formula & space group & case & functional & result & observed \\
\hline
monoclinic WV2SnSrO11 & Cc & - & DFT-r2SCAN & magnetic moment 0.00 μB per atom & - \\
tetragonal OsCuRb2O6 & I4/mmm & - & r2SCAN+U & calculated least direct gap 1.01 eV & - \\
TlAgZn2As2S6 & I222 & - & DFT-HSE06 & calculated band gap 2.36 eV & - \\
Cu5Sc3Se7 & P3 & - & DFT-HSE06 & calculated least direct gap 1.85 eV & - \\
trigonal Hf24N23 & P31m & - & DFT-r2SCAN & volume 11.8 Å³ per atom & - \\
scheelite-type MoPbO4 & - & - & r2SCAN+U & formation energy -1.88 eV per atom & formation enthalpy = -1051.9 kJ/mol (wulfenite, 298.15 K) \\
Li2Sr2N & R-3m & - & vdW-DF3-opt2 & formation energy -0.36 eV per atom & - \\
K7LiTe & P-6m2 & - & DFT-PBEsol & phonon-limited resistivity at 300 K along the best direction 8.68 μΩ cm; ratio of the highest to the lowest resistivity by direction 8.98; phonon-limited resistivity at 77 K by Ziman's formula 2.82 μΩ cm; rise of the phonon-limited resistivity with temperature at 300 K 0.340 % per K; Drude lifetime of the electrons at 300 K 39.2 fs; plasma energy in PBEsol 3.18 eV & - \\
rhombohedral PtNiO2 & R-3m & - & DFT-r2SCAN & volume 10.6 Å³ per atom & - \\
galena (PbS) & Fm-3m & - & HSEsol & calculated band gap 0.60 eV & band gap = 0.41 eV (powder, diffuse reflectance) \\
rhombohedral Ti3ZnBi2Sr2O12 & R3 & - & r2SCAN, at 0 K, by one route & spontaneous polarisation 69.0 μC/cm² & - \\
rhombohedral Pb3GeTe3S & R3m & temperature: 300, bands: hse06, carriers: holes, doping: 19 & strained cells' levels (r2SCAN, without spin-orbit coupling) & holes' deformation potential 1.9 eV & - \\
orthorhombic SnCo2Zr2Te & Pmc21 & - & r2SCAN+rVV10 & shear modulus 60 GPa; Young's modulus 157 GPa & - \\
rhombohedral BiTlS2 & R-3m & - & r2SCAN+rVV10 & bulk modulus 49 GPa & bulk modulus = 37.6 GPa \\
orthorhombic AlGaNiO4 & Imma & - & r2SCAN+U+rVV10 & largest atomic moment 1.67 μB; magnetisation 0.00 T; lead of parallel spins over the best other order -36 meV per magnetic atom & - \\
hexagonal MgB2 & - & spin-orbit: if heavy & anisotropic Eliashberg theory in r2SCAN & superconducting temperature by anisotropic Eliashberg theory in r2SCAN, with any correction for spin-orbit coupling 38.6 K & - \\
tetragonal GaFe2Sc & I4/mmm & - & DFT-r2SCAN & volume 14.8 Å³ per atom & - \\
hexagonal Al3Sc3C2O5 & P63/mmc & - & HSE06 with spin-orbit coupling where it matters, at 300 K & density-of-states mass of the electrons in HSE06 2.08 mₑ & - \\
AgBiO2 & R-3m & - & DFT-HSE06 & calculated band gap 1.86 eV & - \\
rhombohedral Bi2Pb3Te6 & R-3m & - & r2SCAN+rVV10 & volume 34.5 Å³ per atom & - \\
tetragonal AuAgNa4 & P4/mcc & - & r2SCAN+rVV10 & volume 25.2 Å³ per atom & - \\
monoclinic SnBiSr2O6 & P21/c & start: r²SCAN & G0W0 from r2SCAN & quasiparticle weight Z at the Fermi level by G0W0 from r2SCAN 0.58; narrowing of the bands at the Fermi level by G0W0 from r2SCAN -13 %; occupied bandwidth by G0W0 from r2SCAN 1.08 eV & - \\
tetragonal PdBa4P2 & I-42d & temperature: 600, bands: hse06, carriers: electrons, doping: 19 & strained cells' levels (r2SCAN, without spin-orbit coupling) & electrons' deformation potential 2.2 eV & - \\
beta-domeykite (Cu3As) & P63cm & - & DFT-r2SCAN & shear modulus 22 GPa; Young's modulus 62 GPa & - \\
monoclinic Bi3LaSr3 & Cc & - & r2SCAN+rVV10 & lattice thermal conductivity in its best direction at 300 K by the Boltzmann equation in r2SCAN 1.25 W/(m K) & - \\
tetragonal Bi2La4O3 & P42/nnm & - & r2SCAN+rVV10 & formation energy -2.63 eV per atom & - \\
triclinic NaLaSn2P4S12 & P1 & - & DFT-r2SCAN & density 3.22 g/cm³; energy above competing phases 8 meV/atom; cohesive energy 3.80 eV/atom & - \\
monoclinic NbAlSrO5 & C2/c & - & DFT-r2SCAN & magnetic moment 0.00 μB per atom & - \\
rhombohedral NiCo & R-3m & (0001) surface plane & DFT-r2SCAN & surface energy 2.21 J/m² & - \\
hexagonal GeSb2Te & P63mc & - & r2SCAN+rVV10 & bulk modulus 30 GPa & - \\
gamma-In2Se3 & - & (10-10) surface plane & r2SCAN+rVV10 & surface energy 0.49 J/m² & - \\
4H-AlN & P63mc & - & DFT-r2SCAN & formation energy -1.62 eV per atom & AlN (hexagonal, P63mc): formation enthalpy = -318 kJ/mol (298 K) \\